First-principles data

Within r2SCAN+rVV10, monoclinic ZrPtS$_{2}$Se$_{2}$ [C2/m, No. 12] is found to have a V/N of 22.9 A^3/atom.
Within SCAN+rVV10, SnB2O3Cl2 [P31m] is found to have a V/N of 13.0 A^3/atom.
cubic Hf$_{2}$FeCu [Fm$\bar{3}$m, No. 225] was studied in r2SCAN+rVV10, where its V/N equals 16.1 A^3/atom.
α-Ge was studied in LDA, where its V/N equals 22.3 A^3/atom. When Ge (Fd-3m) is measured, the volume is 22.64 Å³/atom (298 K, diffraction).
Ru2CuZn [P4mm] was studied in OFR2, where its V/N equals 12.9 A^3/atom.
orthorhombic Li$_{5}$AgCu$_{4}$ [Cmmm, No. 65] (-2.25% uniaxial strain along [100]) was studied in HSE06, where its V/N equals 14.2 A^3/atom.
rhombohedral PdAu$_{2}$Zn$_{2}$ [R$\bar{3}$m, No. 166] (at 3 GPa) was studied in r2SCAN, where its V/N equals 15.1 A^3/atom.
tetragonal B$_{2}$PAs [I$\bar{4}$2d, No. 122] (-1.5% uniaxial strain along [110]) was studied in PET-MAD-S 1.6 (machine-learned potential), where its V/N equals 12.5 A^3/atom.
cubic SrY$_{2}$O$_{4}$ [Fd$\bar{3}$m, No. 227] was studied in SevenNet-l3i5 (machine-learned potential), where its V/N equals 17.1 A^3/atom. In experiments on SrY2O4 (Pnma), the volume is 14.58 Å³/atom (diffraction).
Within PBEsol, chalcopyrite CuInTe$_{2}$ is found to have a V/N of 29.6 A^3/atom. Experimentally, it has a volume of 29.33 Å³/atom (diffraction).
orthorhombic VSn$_{3}$O$_{8}$ [Immm, No. 71] was studied in MACE-MPA-0 (machine-learned potential), where its V/N equals 12.0 A^3/atom.
Within PBEsol+D3(BJ), cubic Si$_{3}$P$_{4}$ [Fd$\bar{3}$m, No. 227] is found to have a V/N of 16.4 A^3/atom.